DFT results

GaHfPt<sub>2</sub> [P6<sub>3</sub>/mmc] | r²SCAN | volume per atom 17.0 Å³ per atom
YMnIn [Pnma] | r²SCAN | volume per atom 23.5 Å³ per atom
Cr<sub>2</sub>KO<sub>4</sub> [P2<sub>1</sub>/m] | r²SCAN | volume per atom 13.2 Å³ per atom
BrHf<sub>2</sub>S<sub>5</sub>Sb [P2<sub>1</sub>/m] | GGA-PBE | volume per atom 31.9 Å³ per atom
Ba<sub>2</sub>HO<sub>3</sub>Sc [I4mm] | r2SCAN+rVV10 | volume per atom 16.5 Å³ per atom
Rb2AuF4 [I4/mmm] | r²SCAN | volume per atom 20.1 Å³ per atom
RhSnTb [P-62m] | GGA-PBE | volume per atom 21.4 Å³ per atom
Lu3O4Cl [Cm] | r²SCAN | volume per atom 14.9 Å³ per atom
Gd<sub>2</sub>MgTe<sub>4</sub> [P-3m1] | r²SCAN | volume per atom 36.0 Å³ per atom
arsenopyrite-type RuSSb | GGA-PBE | volume per atom 18.8 Å³ per atom
Br<sub>2</sub>IW [Cmcm] | r2SCAN+U | volume per atom 35.8 Å³ per atom
PdRb<sub>2</sub>S<sub>2</sub>Se<sub>4</sub> [P4<sub>2</sub>/m] | r2SCAN+rVV10 | volume per atom 27.9 Å³ per atom
Cr<sub>5</sub>LiS<sub>8</sub> [P-1] | r²SCAN | volume per atom 16.7 Å³ per atom
As<sub>2</sub>KNbO<sub>8</sub> [Pnma] | r2SCAN+rVV10 | volume per atom 14.5 Å³ per atom
lutetium sulfide [Fddd] | GGA-PBE | volume per atom 24.4 Å³ per atom
RhO [P42/mmc] | r²SCAN | volume per atom 11.3 Å³ per atom
F<sub>6</sub>Fe<sub>2</sub>Na [Cmmm] | r2SCAN+U | volume per atom 12.5 Å³ per atom
ThCr2Si2-type SrCo2P2 [I4/mmm] | GGA-PBE | volume per atom 16.6 Å³ per atom [measured: volume = 16.71 Å³/atom (diffraction)]
SrBiVO5 [P-1] | r²SCAN | volume per atom 15.8 Å³ per atom
LiCuHgBr4 [I-4] | r²SCAN | volume per atom 28.6 Å³ per atom
NaMnO2 [I-42d] | r²SCAN | volume per atom 11.9 Å³ per atom [measured: NaMnO2 (C2/m): volume = 10.70 Å³/atom (diffraction)]
indium manganite [Cc] | r²SCAN | volume per atom 11.3 Å³ per atom
TiFeBe4 [P-6m2], no spin | r²SCAN | volume per atom 10.0 Å³ per atom
ClMn<sub>2</sub>N [Pna2<sub>1</sub>] | GGA-PBE | volume per atom 16.6 Å³ per atom
LiAlSi [F-43m] | r²SCAN | volume per atom 17.4 Å³ per atom [measured: volume = 17.38 Å³/atom (diffraction)]
Cr2S3 [Pnma] | r²SCAN | volume per atom 18.1 Å³ per atom
Cl<sub>4</sub>MoZn [Cm] | r2SCAN+U+rVV10 | volume per atom 25.4 Å³ per atom
B1 cerium monosulfide | GGA-PBE | volume per atom 23.0 Å³ per atom [measured: volume = 24.11 Å³/atom (diffraction)]
AlB2-type CaGa<sub>2</sub> | r²SCAN | volume per atom 22.8 Å³ per atom
Ru2TaIn [Fm-3m] | r²SCAN | volume per atom 15.8 Å³ per atom
DyO<sub>6</sub>SrV<sub>2</sub> [P-1] | r2SCAN+U | volume per atom 11.4 Å³ per atom
K<sub>2</sub>S<sub>3</sub>Ti [C2/c] | r²SCAN | volume per atom 26.6 Å³ per atom